Task: estimate the PET-MAD-S 1.6 (machine-learned potential) result for InAl2GaAsSb3 [Pm].
Answer: longitudinal wave speed cL in a polycrystal 4.249 km s⁻¹, isotropic aggregate VS 2.354 km s⁻¹ and θD from the mean sound velocity 254.4 K

Q: What does DFT-PBEsol give for Nb2NiSi2 [Immm]?
A: The longitudinal wave speed cL in a polycrystal is 7.428 km s⁻¹, the isotropic aggregate VS is 4.331 km s⁻¹ and the θD from the mean sound velocity is 593.9 K.

Q: What does DFT-PBEsol give for MnFe2Rh [I4/mmm] (remark: doubtful)?
A: The longitudinal wave speed cL in a polycrystal is 6.080 km s⁻¹, the isotropic aggregate VS is 3.582 km s⁻¹ and the θD from the mean sound velocity is 518.4 K.

Task: estimate the DFT-PBEsol result for SrAgAuAl3 [P63/mmc].
Answer: longitudinal wave speed cL in a polycrystal 4.679 km s⁻¹, isotropic aggregate VS 2.661 km s⁻¹ and θD from the mean sound velocity 326.5 K

Task: estimate the rVV10 result for Po3SeS5 [P1].
Answer: longitudinal wave speed cL in a polycrystal 3.044 km s⁻¹, isotropic aggregate VS 1.698 km s⁻¹ and θD from the mean sound velocity 186.1 K

Q: What does DFT-PBEsol give for RbCdIrBr4Cl2 [C2]?
A: The longitudinal wave speed cL in a polycrystal is 2.323 km s⁻¹, the isotropic aggregate VS is 1.166 km s⁻¹ and the θD from the mean sound velocity is 122.4 K.

Task: estimate the DFT-PBEsol result for La2Ag3Ga [Cm].
Answer: longitudinal wave speed cL in a polycrystal 3.467 km s⁻¹, isotropic aggregate VS 1.599 km s⁻¹ and θD from the mean sound velocity 188.8 K

Q: What does DFT-r2SCAN give for Mg2Ag4Si2Se5S3 [P1]?
A: The longitudinal wave speed cL in a polycrystal is 4.049 km s⁻¹, the isotropic aggregate VS is 1.851 km s⁻¹ and the θD from the mean sound velocity is 216.3 K.

Q: What does DFT-PBEsol give for PtSiGe [Pmn21]?
A: The longitudinal wave speed cL in a polycrystal is 4.826 km s⁻¹, the isotropic aggregate VS is 2.513 km s⁻¹ and the θD from the mean sound velocity is 328.4 K.

Experimentally, Nb3Sb (Pm-3n) at ambient pressure has a Debye temperature of 345 K (by calorimetry).
Q: What does PET-OMAD-S (machine-learned potential) give for Nb3Sb [Pm-3n] (at 2 GPa)?
A: The longitudinal wave speed cL in a polycrystal is 5.563 km s⁻¹, the isotropic aggregate VS is 3.038 km s⁻¹ and the θD from the mean sound velocity is 386.6 K.

Q: What does DFT-PBEsol give for AuSn [R-3m]?
A: The longitudinal wave speed cL in a polycrystal is 2.791 km s⁻¹, the isotropic aggregate VS is 1.156 km s⁻¹ and the θD from the mean sound velocity is 138.4 K.

Q: What does DFT-PBEsol give for FeNiCu2 [I-4m2]?
A: The longitudinal wave speed cL in a polycrystal is 5.613 km s⁻¹, the isotropic aggregate VS is 2.828 km s⁻¹ and the θD from the mean sound velocity is 423.4 K.

Q: What does PET-OMat-S (machine-learned potential) give for YScZnAg [F-43m]?
A: The longitudinal wave speed cL in a polycrystal is 4.261 km s⁻¹, the isotropic aggregate VS is 2.232 km s⁻¹ and the θD from the mean sound velocity is 266.6 K.

Task: estimate the DFT-HSE06 result for Cr3Si-type Ta3Pt.
Answer: longitudinal wave speed cL in a polycrystal 4.736 km s⁻¹, isotropic aggregate VS 2.555 km s⁻¹ and θD from the mean sound velocity 329.1 K

Q: What does MACE-MPA-0 (machine-learned potential) give for Mo3Cu [Pm-3n]?
A: The longitudinal wave speed cL in a polycrystal is 6.598 km s⁻¹, the isotropic aggregate VS is 3.178 km s⁻¹ and the θD from the mean sound velocity is 429.9 K.

Q: What does DFT-r2SCAN give for Y2TaNbO8 [C2]?
A: The longitudinal wave speed cL in a polycrystal is 6.260 km s⁻¹, the isotropic aggregate VS is 3.334 km s⁻¹ and the θD from the mean sound velocity is 480.5 K.

Q: What does DFT-PBEsol give for Th4N4Br3Cl [I4mm]?
A: The longitudinal wave speed cL in a polycrystal is 3.795 km s⁻¹, the isotropic aggregate VS is 2.202 km s⁻¹ and the θD from the mean sound velocity is 267.5 K.

Task: estimate the DFT-PBEsol result for MnCoNi4 [Pmm2].
Answer: longitudinal wave speed cL in a polycrystal 5.894 km s⁻¹, isotropic aggregate VS 3.376 km s⁻¹ and θD from the mean sound velocity 509.1 K

Task: estimate the DFT-PBEsol result for Ta4NbW [Amm2].
Answer: longitudinal wave speed cL in a polycrystal 4.369 km s⁻¹, isotropic aggregate VS 2.033 km s⁻¹ and θD from the mean sound velocity 263.8 K

Task: estimate the PET-OMat-S (machine-learned potential) result for LiTaIrIn [F-43m].
Answer: longitudinal wave speed cL in a polycrystal 4.532 km s⁻¹, isotropic aggregate VS 2.395 km s⁻¹ and θD from the mean sound velocity 316.2 K

Q: What does DFT-PBEsol give for V3CrW2 [Amm2]?
A: The longitudinal wave speed cL in a polycrystal is 5.381 km s⁻¹, the isotropic aggregate VS is 2.398 km s⁻¹ and the θD from the mean sound velocity is 338.5 K.

Q: What does PET-OMat-S+D3(BJ) (machine-learned potential) give for half-Heusler LiZnAs [F-43m]?
A: The longitudinal wave speed cL in a polycrystal is 5.022 km s⁻¹, the isotropic aggregate VS is 3.190 km s⁻¹ and the θD from the mean sound velocity is 408.2 K.

Q: What does DFT-PBEsol give for Nb3Cu2AuZn6 [Cmmm]?
A: The longitudinal wave speed cL in a polycrystal is 4.921 km s⁻¹, the isotropic aggregate VS is 2.515 km s⁻¹ and the θD from the mean sound velocity is 344.4 K.

Q: What does DFT-PBEsol give for Hf2ZrTi3Nb3Ga3 [Cmm2]?
A: The longitudinal wave speed cL in a polycrystal is 4.708 km s⁻¹, the isotropic aggregate VS is 2.287 km s⁻¹ and the θD from the mean sound velocity is 295.0 K.